Calculations on ordered Mg0.5Cd0.5Te (No. 115) with LAK yield a calculated smallest valence-to-conduction band gap at the same k-point of 2.005 eV.

Calculations on boron nitride (No. 216) (under biaxial strain of +2% in the (001) plane) with LDA yield a calculated smallest valence-to-conduction band gap at the same k-point of 8.263 eV. Experiment gives BN (hexagonal layered, P63/mmc) a smallest direct gap of 6.36 eV (film, 300 K, photocurrent excitation spectroscopy).

Calculations on Al2PAs (P-4m2) (+1% biaxial strain in the (001) plane) with WC yield a calculated smallest valence-to-conduction band gap at the same k-point of 1.269 eV.

Calculations on rock-salt NaCl (+0.8% axial strain in the [110] direction) with HSE06@PBE yield a calculated smallest valence-to-conduction band gap at the same k-point of 6.454 eV. Experimentally, unstrained NaCl (rock-salt, Fm-3m) has a band gap of 8.5 eV (approximate).

Calculations on wurtzite beryllium monosulfide (No. 186) with GGA-PBE yield a calculated smallest valence-to-conduction band gap at the same k-point of 5.094 eV.

Calculations on rutile tin(IV) oxide (starting from the rutile prototype) with HSE yield a calculated smallest valence-to-conduction band gap at the same k-point of 2.359 eV. In the lab, it shows a band gap of 3.6 eV (n-type).

Calculations on Rb1 S2 Y1 (No. 166) (under biaxial strain of -3% in the (0001) plane) with revPBE yield a calculated smallest valence-to-conduction band gap at the same k-point of 2.777 eV.

Calculations on NaCl-type strontium monoxide (+2.25% (001) biaxial strain, out-of-plane dimension fixed) with GW (G0W0@PBE) yield a calculated smallest valence-to-conduction band gap at the same k-point of 5.053 eV. As measured, unstrained SrO (NaCl structure, Fm-3m) has a smallest direct gap of 5.79 eV (2 K, at X).

With HSE06@PBE, we obtain for matlockite-type BaFCl (under 6 GPa) a calculated smallest valence-to-conduction band gap at the same k-point of 6.609 eV.

Calculations on zinc-blende ZnSe (-2.4% axial strain in the [001] direction) with GGA-PBEsol yield a calculated smallest valence-to-conduction band gap at the same k-point of 1.183 eV. Measurements on unstrained ZnSe (sphalerite, F-43m) find a band gap of 2.58 eV (at Γ).

Calculations on zinc-blende gallium mononitride with HSE06@PBE yield a calculated smallest valence-to-conduction band gap at the same k-point of 3.030 eV. In the lab, GaN (F-43m) shows a band gap of 3.3 eV (zincblende, 0 K).

With PBE0@PBE, we obtain for Al1 B2 N3 (No. 119) (under biaxial strain of -0.8% in the (001) plane) a calculated smallest valence-to-conduction band gap at the same k-point of 5.743 eV.

With r²SCAN, we obtain for hexagonal tungsten silicide (remark: doubtful: the gap is so narrow that the bands may be crossed or inverted) a calculated smallest valence-to-conduction band gap at the same k-point of 0.824 eV.

With GW (G0W0@PBE), we obtain for Al1 B1 N2 (No. 115) a calculated smallest valence-to-conduction band gap at the same k-point of 4.522 eV.

With GW (G0W0@PBEsol), we obtain for antifluorite dipotassium monoxide a calculated smallest valence-to-conduction band gap at the same k-point of 3.852 eV.

Calculations on alpha-quartz silicon(IV) oxide (No. 152) (under biaxial strain of +3% in the (0001) plane) with HSE06@PBE yield a calculated smallest valence-to-conduction band gap at the same k-point of 7.826 eV. Measurements on unstrained SiO2 (P42/mnm) find an optical gap of 8.75 eV (single crystal, 290 K, optical absorption threshold).

Calculations on potassium metatantalate (No. 221) (-3% axial strain in the [001] direction) with GW (G0W0@PBE) yield a calculated smallest valence-to-conduction band gap at the same k-point of 3.939 eV. Measurements on unstrained KTaO3 (Pm-3m) find a smallest direct gap of 4.15 eV (295 K, spectroscopic ellipsometry).

Calculations on C (Fd-3m) (at 16 GPa) with GLLB-SC yield a calculated smallest valence-to-conduction band gap at the same k-point of 7.152 eV. Experimentally, C (Fd-3m) at ambient pressure has a smallest direct gap of 7.3 eV (ultraviolet reflectance with Kramers-Kronig analysis).

With HSE06@PBE, we obtain for ordered In0.5Al0.5P0.5As0.5 (No. 156) a calculated smallest valence-to-conduction band gap at the same k-point of 1.974 eV.

With HSE06@PBE, we obtain for wurtzite aluminium nitride (No. 186) a calculated smallest valence-to-conduction band gap at the same k-point of 5.548 eV. When it is measured, the band gap is 6.28 eV.

Calculations on As1 Ba1 Li1 (No. 187) (under 1.5 GPa) with LDA yield a calculated smallest valence-to-conduction band gap at the same k-point of 0.524 eV.

Calculations on rock-salt strontium monotelluride (-2% axial strain in the [001] direction) with HSE06@PBE yield a calculated smallest valence-to-conduction band gap at the same k-point of 3.168 eV. In experiments on unstrained SrTe (Fm-3m), the smallest direct gap is 3.6 eV (optical spectroscopy).

Calculations on zinc-blende AlAs (F-43m) (at 2 GPa) with GW (G0W0@PBE) yield a calculated smallest valence-to-conduction band gap at the same k-point of 3.185 eV. Experiment gives AlAs (cubic, F-43m) at ambient pressure a smallest direct gap of 2.95 eV.

Calculations on sodium antimony hexafluoride (No. 225) (under 3 GPa) with PBE0@PBE yield a calculated smallest valence-to-conduction band gap at the same k-point of 8.650 eV.